DFT results

1. delta1-molybdenum mononitride: optB88-vdW volume 10.3 Å³ per atom [observed: MoN (P63mc): volume = 10.01 Å³/atom (diffraction)]
2. K2AgGaCl6 (Fm-3m), (111)-plane biaxial strain: -1.5%, cell clamped out of plane: DFT (PBEsol) energy relative to the unstrained cell 4.190 meV/atom, mean in-plane stress, positive in tension -1.318 GPa
3. ordered Mg0.4Zn0.6O (Cm), +3% shear deformation between [010] and [001]: MACE-MPA-0 (machine-learned potential) energy relative to the unstrained cell 1.336 meV/atom, shear stress 1.153 GPa
4. MgInAlO4 (R3m): SevenNet-l3i5 (machine-learned potential) formation energy -2.40 eV per atom
5. InAlN2 (P3m1), P3m1 order with 38% unlike pairs: DFT (r2SCAN) (remark: doubtful: it includes the strain energy of another functional's geometry) energy relative to the P3m1 order with 25% unlike pairs -0.882 meV/atom
6. Zn2Cd2SeTe3 (R3m): SCAN volume 29.8 Å³ per atom
7. lithium iron nitride (Ibam), uniaxial strain ε = +0.5% along [010]: PET-OMat-S (machine-learned potential) energy relative to the unstrained cell 0.147 meV/atom, uniaxial stress, positive in tension 1.047 GPa
8. MgFe6Ga6 (P6/mmm): MACE-MPA-0 (machine-learned potential) elastic constant C44 47.54 GPa, Poisson's ratio (Hill average) 0.272, longitudinal speed of sound in a polycrystal 5.219 km/s, transverse speed of sound in a polycrystal 2.919 km/s, elastic Debye temperature 400.7 K
9. 2H-tungsten diselenide: B3LYP theoretical smallest direct gap 2.584 eV [observed: smallest direct gap = 1.71 eV (2H, 77 K, A exciton transition energy, exciton binding not added)]
10. CuAu-ordered InGaP2 (P-4m2): DFT (PBE) elastic constant C33 104.6 GPa, elastic constant C44 50.15 GPa, Poisson's ratio (Hill average) 0.255, Vickers hardness (empirical estimate) 5.912 GPa, longitudinal speed of sound in a polycrystal 5.232 km/s, transverse speed of sound in a polycrystal 3.001 km/s
11. TiMoAl4 (Amm2): PET-OMat-S (machine-learned potential) shear modulus (Hill average) 58.56 GPa, Young's modulus (Hill average) 150.8 GPa
12. GeYSb3Te7 (P3m1): rev-vdW-DF2 density 6.148 g/cm³, mean distance to the nearest neighbour 3.015 Å, lattice constant a 4.301 Å, lattice constant c 23.95 Å, mean distance from the Y site to its 6 nearest neighbours 3.074 Å
13. RbMg4ScAs4 (P2/m): DFT (PBE) hole mass (harmonic mean over directions) 0.207 m_e
14. Zr2Co2In (P4/mbm): DFT (PBEsol) theoretical band gap 0.00 eV
15. HfMoO5 (Pmn21): PET-OMAD-S (machine-learned potential) volume 14.1 Å³ per atom
16. MnRh2O4 (Fd-3m), +2.4% biaxial strain in the (001) plane, other dimensions held: DFT (PBEsol) (remark: doubtful) energy relative to the unstrained cell 14.81 meV/atom
17. zinc-blende ZnSe (F-43m), +3% isotropic strain within the (111) plane: DFT (PBE) theoretical smallest direct gap 0.852 eV [observed: unstrained ZnSe (F-43m): band gap = 2.69 eV (bulk, UV-Vis absorption)]
18. MgZn4S3Se2 (R3m), -1.6% isotropic strain within the (0001) plane: vdW-DF-cx mean electron effective mass 0.15 electron masses
19. Fe2CoPd2Ni (Amm2), uniaxial strain ε = +3% along [010]: EAM (force field) energy relative to the unstrained cell 3.055 meV/atom, uniaxial stress, positive in tension 2.706 GPa
20. ZrWN2 (Imm2): AM05 volume 10.9 Å³ per atom
21. TiSiC2 (P3m1), ordered P3m1 structure with 12% unlike-atom pairs: DFT (PBEsol) (remark: doubtful: it includes the strain energy of another functional's geometry) formation energy -0.16 eV per atom
22. ScAlO3 (R32): optB86b-vdW (remark: doubtful) mean electron effective mass 1.95 electron masses
23. InBAs2 (P-4m2): DFT (PBEsol) elastic Debye temperature 335.6 K
24. InGa5P3As3 (Pm), uniaxially strained by -4.5% along [100], zero transverse strain: DFT (PBEsol) hole mass (harmonic mean over directions) 0.174 m_e, energy relative to the unstrained cell 20.81 meV/atom, uniaxial stress, positive in tension -6.730 GPa